First-principles data

- W3MoO12 in P4, -3% biaxial strain in the (100) plane, other dimensions held: DFT (PBEsol) strain energy per atom 16.38 meV per atom, average in-plane stress (tensile positive) -7.395 GPa
- rock-salt PbTe in Fm-3m: DFT (PBE) isotropic Poisson ratio (VRH) 0.242, longitudinal sound speed in the polycrystalline material 3.002 km/s, shear sound speed (polycrystalline) 1.751 km/s, θD from elastic constants 176.0 K [experiment: Poisson's ratio = 0.27 (cubic, polycrystal, 293 K, isotropic average from single-crystal data), longitudinal speed of sound = 2910 m/s, or 2.91 km/s (rock-salt, ultrasonic), transverse speed of sound = 1559 m/s, Debye temperature = 168 K (rocksalt, single crystal, calorimetric, thermal relaxation calorimetry)]
- strontium zirconium titanium oxide (Sr2ZrTiO6) in I4/m, (110) biaxial strain, ε = -3%: rigid-ion Morse (force field) strain energy per atom 25.75 meV per atom, average in-plane stress (tensile positive) -11.14 GPa
- CsCl-type MgAu: DFT (PBE) density of electronic states g(E) within roughly 0.2 eV on either side of the Fermi level 0.281 states/eV per atom, mean magnitude of the group velocity on the Fermi surface 13.61 10⁵ m/s
- hafnium ruthenium nitride (HfRuN2) in P-6m2: PW91 (remark: doubtful) mean magnitude of the group velocity on the Fermi surface 2.691 10⁵ m/s
- intermetallic TaWCo6 in P4/mmm, +1.6% (001) biaxial strain, out-of-plane dimension fixed: DFT-LDA density of electronic states g(E) within roughly 0.2 eV on either side of the Fermi level 1.022 states/eV per atom
- tin cadmium oxide (SnCdO2) in P4mm, keeping the SnZnO2 lattice: DFT-LDA lowest zone-centre optic mode frequency (negative when imaginary) 114.2 cm^-1
- inverse perovskite LiSrH3 in Pm-3m: DFT (PBEsol) volume 10.7 Å³ per atom